Simulation summary

According to PET-OMat-S (machine-learned potential), Al6 Cu1 Ni4 Pt1 (space group Pm, #6) has a modulus of rigidity (Hill average) of 59.73 GPa, a Hill-averaged Young's modulus of 158.7 GPa, a Poisson's ratio (Voigt–Reuss–Hill average) of 0.329, a v_L (polycrystal) of 5.721 km s⁻¹, a transverse elastic wave velocity in the polycrystal of 2.891 km s⁻¹ and a Debye characteristic temperature from elastic data of 413.7 K.
According to MACE-MPA-0 (machine-learned potential), ordered InP0.25As0.5Sb0.25 (space group Pm, #6) has a modulus of rigidity (Hill average) of 19.47 GPa and a Hill-averaged Young's modulus of 51.70 GPa.
According to MACE-MPA-0 (machine-learned potential), Hf3 N8 Si3 (space group C2, #5) has a modulus of rigidity (Hill average) of 55.90 GPa, a Hill-averaged Young's modulus of 150.8 GPa, a Poisson's ratio (Voigt–Reuss–Hill average) of 0.349, a v_L (polycrystal) of 5.730 km s⁻¹, a transverse elastic wave velocity in the polycrystal of 2.757 km s⁻¹ and a Debye characteristic temperature from elastic data of 405.3 K.
At the EAM (force field) level, B2 TiNi (space group Pm-3m) shows a modulus of rigidity (Hill average) of 42.92 GPa, a Hill-averaged Young's modulus of 116.0 GPa, a C11 of 145.8 GPa, a C12 of 121.5 GPa and a C44 of 92.58 GPa. As measured, it has a Young's modulus of 83 GPa (austenite, approximate value), a C11 of 180 GPa (B2), a C12 of 150 GPa (B2) and a C44 of 40 GPa (B2). As measured, TiNi (phase not stated) has a shear modulus of 27 GPa (parent (austenite) phase).
According to rigid-ion Morse (force field), O4 Si1 Ti1 (space group Cmmm, #65) has a modulus of rigidity (Hill average) of 128.7 GPa, a Hill-averaged Young's modulus of 332.7 GPa, a Poisson's ratio (Voigt–Reuss–Hill average) of 0.293, a v_L (polycrystal) of 10.31 km s⁻¹, a transverse elastic wave velocity in the polycrystal of 5.579 km s⁻¹ and a Debye characteristic temperature from elastic data of 879.3 K.
At the PET-OMat-S (machine-learned potential) level, Ga1 P1 (space group Pa-3, #205) shows a modulus of rigidity (Hill average) of 57.51 GPa, a Hill-averaged Young's modulus of 135.8 GPa, a C11 of 142.4 GPa, a C12 of 35.08 GPa and a C44 of 60.24 GPa. Measurements on Ga1 P1 (F-43m) find a shear modulus of 56.5 GPa and a Young's modulus of 142 GPa.
According to PET-OMat-S (machine-learned potential), Ba2InPO6 (space group P4/mmm) has a modulus of rigidity (Hill average) of 67.78 GPa, a Hill-averaged Young's modulus of 167.7 GPa, a C11 of 200.9 GPa, a C12 of 83.09 GPa, a C13 of 60.49 GPa and a C33 of 159.4 GPa.
At the PET-OMat-S (machine-learned potential) level, Al6 Nb1 Ti1 (space group P4/mmm, #123) shows a modulus of rigidity (Hill average) of 86.71 GPa, a Hill-averaged Young's modulus of 206.5 GPa, a C11 of 198.8 GPa, a C12 of 82.82 GPa, a C13 of 51.99 GPa and a C33 of 230.4 GPa.
At the PET-MAD-S 1.6 (machine-learned potential) level, Mo2 Si6 W1 (space group C222, #21) shows a modulus of rigidity (Hill average) of 139.2 GPa, a Hill-averaged Young's modulus of 334.6 GPa, a Poisson's ratio (Voigt–Reuss–Hill average) of 0.202, a v_L (polycrystal) of 7.014 km s⁻¹, a transverse elastic wave velocity in the polycrystal of 4.288 km s⁻¹ and a Debye characteristic temperature from elastic data of 595.6 K.
At the DFT (LDA) level, open-framework Si (Si24) shows a modulus of rigidity (Hill average) of 47.84 GPa, a Hill-averaged Young's modulus of 120.6 GPa, an E − E(diamond structure) of 99.85 meV/atom, a Poisson's ratio (Voigt–Reuss–Hill average) of 0.260 and an estimated Vickers hardness (empirical correlation) of 7.224 GPa. When Si (Fd-3m) is measured, the shear modulus is 68.1 GPa (isotropic-solid value), the Young's modulus is 179 GPa and the Poisson's ratio is 0.22 (polycrystal, polysilicon). When Si (diamond, Fd-3m) is measured, the Knoop hardness is 1150 kgf/mm² (300 K).
According to EAM (force field), Co1 Cu1 Pt2 (space group I-4m2, #119) has a modulus of rigidity (Hill average) of 58.61 GPa, a Hill-averaged Young's modulus of 161.5 GPa, a C11 of 265.7 GPa, a C12 of 197.0 GPa, a C13 of 199.0 GPa and a C33 of 257.8 GPa.
According to MACE-MPA-0+D3(BJ) (machine-learned potential), Ag1 Mg1 O4 P1 (space group Cmcm, #63) has a modulus of rigidity (Hill average) of 37.84 GPa, a Hill-averaged Young's modulus of 102.1 GPa, a Poisson's ratio (Voigt–Reuss–Hill average) of 0.349, a v_L (polycrystal) of 5.865 km s⁻¹, a transverse elastic wave velocity in the polycrystal of 2.822 km s⁻¹ and a Debye characteristic temperature from elastic data of 420.4 K.
According to PET-OMat-S (machine-learned potential), PtHf4C4Sn (space group P3m1) has a modulus of rigidity (Hill average) of 29.30 GPa, a Hill-averaged Young's modulus of 81.58 GPa, a C11 of 166.7 GPa, a C12 of 94.93 GPa, a C13 of 106.3 GPa and a C33 of 194.4 GPa.
According to PET-OMAD-S (machine-learned potential), I5 Mg4 P1 (space group P-62m, #189) has a modulus of rigidity (Hill average) of 7.02 GPa, a Hill-averaged Young's modulus of 19.16 GPa, a C11 of 29.04 GPa, a C12 of 25.55 GPa, a C13 of 12.37 GPa and a C33 of 55.45 GPa.
According to MACE-MPA-0 (machine-learned potential), N1 Ti1 (space group Fm-3m, #225) (in the ZrN lattice) has a modulus of rigidity (Hill average) of 62.15 GPa, a Hill-averaged Young's modulus of 152.4 GPa, a C11 of 125.5 GPa, a C12 of 76.31 GPa, a C44 of 113.4 GPa and a Poisson's ratio (Voigt–Reuss–Hill average) of 0.226. In the lab, unstrained N1 Ti1 (cubic, Fm-3m) shows a shear modulus of 192 GPa, a Young's modulus of 370 GPa and a Poisson's ratio of 0.19.
At the MACE-MPA-0 (machine-learned potential) level, Heusler TiRu2Al (space group Fm-3m) shows a modulus of rigidity (Hill average) of 104.5 GPa, a Hill-averaged Young's modulus of 266.9 GPa, a C11 of 392.7 GPa, a C12 of 102.0 GPa, a C44 of 83.64 GPa and a Poisson's ratio (Voigt–Reuss–Hill average) of 0.276.
According to MACE-MPA-0 (machine-learned potential), ordered Ca0.5Sr0.5TaO3 (space group P4/mmm, #123) has a modulus of rigidity (Hill average) of 61.19 GPa, a Hill-averaged Young's modulus of 165.6 GPa, a C11 of 362.6 GPa, a C12 of 103.0 GPa, a C13 of 99.25 GPa and a C33 of 364.9 GPa.
At the SevenNet-l3i5 (machine-learned potential) level, Al2 Ba1 Ga2 (space group C2/m, #12) shows a modulus of rigidity (Hill average) of 15.10 GPa and a Hill-averaged Young's modulus of 40.98 GPa.
According to EAM (force field), Mo1 W6 (space group Fmmm, #69) has a modulus of rigidity (Hill average) of 153.7 GPa, a Hill-averaged Young's modulus of 394.8 GPa, a Poisson's ratio (Voigt–Reuss–Hill average) of 0.284, a v_L (polycrystal) of 5.329 km s⁻¹, a transverse elastic wave velocity in the polycrystal of 2.926 km s⁻¹ and a Debye characteristic temperature from elastic data of 386.7 K.
At the DFT (LDA) level, Hf1 Se2 (space group Pa-3, #205) (remark: doubtful) shows a modulus of rigidity (Hill average) of 33.79 GPa, a Hill-averaged Young's modulus of 91.48 GPa, a Poisson's ratio (Voigt–Reuss–Hill average) of 0.354, a v_L (polycrystal) of 4.262 km s⁻¹, a transverse elastic wave velocity in the polycrystal of 2.028 km s⁻¹ and a Debye characteristic temperature from elastic data of 240.0 K.
At the SevenNet-l3i5 (machine-learned potential) level, AlNb2Mo3Co7 (space group R3m) shows a modulus of rigidity (Hill average) of 74.57 GPa, a Hill-averaged Young's modulus of 203.4 GPa, a C11 of 369.8 GPa, a C12 of 205.6 GPa, a C13 of 182.3 GPa and a C33 of 358.4 GPa.
At the DFT-PBEsol level, K1 La1 O6 Ti2 (space group Fm-3m, #225) shows a modulus of rigidity (Hill average) of 113.3 GPa, a Hill-averaged Young's modulus of 284.2 GPa, a relative energy vs. the Amm2 polymorph of 55.58 meV/atom, a Poisson's ratio (Voigt–Reuss–Hill average) of 0.255 and a v_L (polycrystal) of 8.111 km s⁻¹.
According to DFT-PBE, orthorhombic tridymite (SiO2) (space group C2221, #20) has a modulus of rigidity (Hill average) of 27.22 GPa and a Hill-averaged Young's modulus of 58.60 GPa. When SiO2 (amorphous) is measured, the Young's modulus is 70 GPa (293 K). When SiO2 (quartz, P3121) is measured, the shear modulus is 29.47 GPa (single crystal, AT-cut plate, thickness-shear mode).
At the MACE-MPA-0 (machine-learned potential) level, Fe3 La2 Ru3 Si4 (space group P2/m, #10) shows a modulus of rigidity (Hill average) of 57.90 GPa and a Hill-averaged Young's modulus of 151.4 GPa.
At the PET-OMat-S (machine-learned potential) level, La1 O2 S1 V1 (space group P4/mmm, #123) shows a modulus of rigidity (Hill average) of 54.04 GPa, a Hill-averaged Young's modulus of 141.6 GPa, a C11 of 241.6 GPa, a C12 of 139.6 GPa, a C13 of 32.76 GPa and a C33 of 242.6 GPa.
According to MACE-MPA-0 (machine-learned potential), Ca2 Li1 Tl1 (space group Fm-3m, #225) has a modulus of rigidity (Hill average) of 17.71 GPa, a Hill-averaged Young's modulus of 42.45 GPa, a C11 of 37.81 GPa, a C12 of 16.31 GPa, a C44 of 24.73 GPa and a Poisson's ratio (Voigt–Reuss–Hill average) of 0.199.
According to DFT-PBE, HgZn3Te4 (space group P3m1) has a modulus of rigidity (Hill average) of 18.46 GPa, a Hill-averaged Young's modulus of 48.02 GPa, a C11 of 65.23 GPa, a C12 of 29.25 GPa and a C13 of 22.59 GPa.
At the SevenNet-l3i5 (machine-learned potential) level, Ge2 O6 Sn1 Ti1 (space group P4/mmm, #123) shows a modulus of rigidity (Hill average) of 69.89 GPa, a Hill-averaged Young's modulus of 186.3 GPa, a C11 of 285.4 GPa, a C12 of 165.3 GPa, a C13 of 117.9 GPa and a C33 of 298.9 GPa.
According to rigid-ion Morse (force field), cubic CaTiO3 (space group Pm-3m, #221) has a modulus of rigidity (Hill average) of 105.1 GPa, a Hill-averaged Young's modulus of 263.4 GPa, a C11 of 290.4 GPa, a C12 of 121.8 GPa, a C44 of 121.7 GPa and a Poisson's ratio (Voigt–Reuss–Hill average) of 0.253. Experiment gives CaTiO3 (perovskite, Pnma) a shear modulus of 104 GPa (isotropic aggregate) and a Poisson's ratio of 0.25.
At the PET-OMAD-S (machine-learned potential) level, Al3 As1 P2 (space group P-3m1, #164) shows a modulus of rigidity (Hill average) of 46.11 GPa, a Hill-averaged Young's modulus of 119.1 GPa, a C11 of 154.9 GPa, a C12 of 60.26 GPa, a C13 of 71.59 GPa and a C33 of 140.1 GPa.
At the MACE-MPA-0+D3(BJ) (machine-learned potential) level, cubic BaZrO3 (in the SrZrO3 lattice) shows a modulus of rigidity (Hill average) of 98.79 GPa, a Hill-averaged Young's modulus of 252.0 GPa, a C11 of 360.9 GPa, a C12 of 100.2 GPa, a C44 of 81.97 GPa and a Poisson's ratio (Voigt–Reuss–Hill average) of 0.276. When unstrained BaZrO3 (Pm-3m) is measured, the Young's modulus is 243 GPa and the Poisson's ratio is 0.31. When unstrained BaZrO3 (cubic perovskite, Pm-3m) is measured, the shear modulus is 103 GPa.
According to PET-OMat-S+D3(BJ) (machine-learned potential), In1 Sb1 Se2 Te1 (space group R3m, #160) has a modulus of rigidity (Hill average) of 11.26 GPa, a Hill-averaged Young's modulus of 30.75 GPa, a C11 of 70.09 GPa, a C12 of 37.72 GPa, a C13 of 25.98 GPa and a C33 of 41.85 GPa.